DFT results

- NaPrCl4 (#143), temperature: 300: self-consistent phonons (a learned potential corrected by r²SCAN+rVV10, on DFT's structure as the potential relaxed it when warm) static ω_min in the supercell (SCPH, r2SCAN-corrected ML potential, T = 300 K) 41 1/cm, static frequency of the softest cell-doubling mode at room temperature (SCPH, r2SCAN-corrected potential) 41 1/cm, static frequency of the lowest Γ-point optical phonon at room temperature from SCPH with an r2SCAN-corrected potential 50 1/cm, SCPH static frequency of the lowest Γ-point optical mode (if polar) at room temperature with an r2SCAN-corrected MLIP 50 1/cm, anharmonicity score σ^A at room temperature from SCPH using an r2SCAN+rVV10-corrected MLIP 0.26, SCPH volume V at room temperature with an interatomic potential corrected to the r2SCAN level 23.84 Å3/atom
- Ca5MgTi6O18 (#143), temperature: 300: self-consistent phonons (a learned potential corrected by r²SCAN, on DFT's structure as the potential relaxed it when warm) static ω_min in the supercell (SCPH, r2SCAN-corrected ML potential, T = 300 K) 51 1/cm, static frequency of the softest cell-doubling mode at room temperature (SCPH, r2SCAN-corrected potential) 51 1/cm, static frequency of the lowest Γ-point optical phonon at room temperature from SCPH with an r2SCAN-corrected potential 94 1/cm, SCPH static frequency of the lowest Γ-point optical mode (if polar) at room temperature with an r2SCAN-corrected MLIP 94 1/cm, anharmonicity measure σ including zero-point motion at room temperature from SCPH with an r2SCAN-corrected potential 0.25, SCPH volume V at room temperature with an interatomic potential corrected to the r2SCAN level 11.29 Å3/atom
- PrO(NO3) (#54), temperature: 300: self-consistent phonons (a learned potential corrected by r²SCAN+rVV10, on DFT's structure as the potential relaxed it when warm) static ω_min in the supercell (SCPH, r2SCAN-corrected ML potential, T = 300 K) 36 1/cm, static frequency of the softest cell-doubling mode at room temperature (SCPH, r2SCAN-corrected potential) 36 1/cm, static frequency of the lowest Γ-point optical phonon at room temperature from SCPH with an r2SCAN-corrected potential 64 1/cm, SCPH static frequency of the lowest Γ-point optical mode (if polar) at room temperature with an r2SCAN-corrected MLIP 64 1/cm, anharmonicity score σ^A at room temperature from SCPH using an r2SCAN+rVV10-corrected MLIP 0.30, SCPH volume V at room temperature with an interatomic potential corrected to the r2SCAN level 12.62 Å3/atom
- NaSiBO4 (#82), temperature: 300: self-consistent phonons (a learned potential corrected by r²SCAN, on DFT's structure as the potential relaxed it when warm) static ω_min in the supercell (SCPH, r2SCAN-corrected ML potential, T = 300 K) 56 1/cm, static frequency of the softest cell-doubling mode at room temperature (SCPH, r2SCAN-corrected potential) 56 1/cm, static frequency of the lowest Γ-point optical phonon at room temperature from SCPH with an r2SCAN-corrected potential 152 1/cm, SCPH static frequency of the lowest Γ-point optical mode (if polar) at room temperature with an r2SCAN-corrected MLIP 152 1/cm, SCPH anharmonicity parameter σ at room temperature with an interatomic potential corrected to the r2SCAN level 0.21, SCPH volume V at room temperature with an interatomic potential corrected to the r2SCAN level 10.86 Å3/atom; vs experimental value: NaSiBO4 (P63): volume 10.25 Å³/atom (diffraction)
- MgGeAs2 (magnesium germanium arsenide) (#122), temperature: 300: self-consistent phonons (a learned potential corrected by r²SCAN, on DFT's structure as the potential relaxed it when warm) static ω_min in the supercell (SCPH, r2SCAN-corrected ML potential, T = 300 K) 41 1/cm, static frequency of the softest cell-doubling mode at room temperature (SCPH, r2SCAN-corrected potential) 51 1/cm, static frequency of the lowest Γ-point optical phonon at room temperature from SCPH with an r2SCAN-corrected potential 74 1/cm, SCPH static frequency of the lowest Γ-point optical mode (if polar) at room temperature with an r2SCAN-corrected MLIP 74 1/cm, SCPH anharmonicity parameter σ at room temperature with an interatomic potential corrected to the r2SCAN level 0.20, SCPH volume V at room temperature with an interatomic potential corrected to the r2SCAN level 24.84 Å3/atom
- Na2LiPr3Cl12 (#143), temperature: 300: self-consistent phonons (a learned potential corrected by r²SCAN+rVV10, on DFT's structure as the potential relaxed it when warm) static ω_min in the supercell (SCPH, r2SCAN-corrected ML potential, T = 300 K) 34 1/cm, static frequency of the softest cell-doubling mode at room temperature (SCPH, r2SCAN-corrected potential) 34 1/cm, static frequency of the lowest Γ-point optical phonon at room temperature from SCPH with an r2SCAN-corrected potential 46 1/cm, SCPH static frequency of the lowest Γ-point optical mode (if polar) at room temperature with an r2SCAN-corrected MLIP 46 1/cm, anharmonicity score σ^A at room temperature from SCPH using an r2SCAN+rVV10-corrected MLIP 0.38, vibrational free energy F_vib at room temperature (SCPH, r²SCAN-corrected ML potential) -27.3 meV per atom
- CsAl2OF5 (#119), temperature: 300: self-consistent phonons (a learned potential corrected by r²SCAN, on DFT's structure as the potential relaxed it when warm) static ω_min in the supercell (SCPH, r2SCAN-corrected ML potential, T = 300 K) 48 1/cm, static frequency of the softest cell-doubling mode at room temperature (SCPH, r2SCAN-corrected potential) 48 1/cm, static frequency of the lowest Γ-point optical phonon at room temperature from SCPH with an r2SCAN-corrected potential 67 1/cm, SCPH static frequency of the lowest Γ-point optical mode (if polar) at room temperature with an r2SCAN-corrected MLIP 67 1/cm, SCPH anharmonicity parameter σ at room temperature with an interatomic potential corrected to the r2SCAN level 0.23, SCPH volume V at room temperature with an interatomic potential corrected to the r2SCAN level 13.28 Å3/atom
- Sr2LaP2H (#164), temperature: 300: self-consistent phonons (a learned potential corrected by r²SCAN, on DFT's structure as the potential relaxed it when warm) static ω_min in the supercell (SCPH, r2SCAN-corrected ML potential, T = 300 K) 27 1/cm, static frequency of the softest cell-doubling mode at room temperature (SCPH, r2SCAN-corrected potential) 27 1/cm, static frequency of the lowest Γ-point optical phonon at room temperature from SCPH with an r2SCAN-corrected potential 73 1/cm, SCPH anharmonicity parameter σ at room temperature with an interatomic potential corrected to the r2SCAN level 0.24, SCPH volume V at room temperature with an interatomic potential corrected to the r2SCAN level 27.60 Å3/atom, vibrational free energy F_vib at room temperature (SCPH, r²SCAN-corrected ML potential) -14.0 meV per atom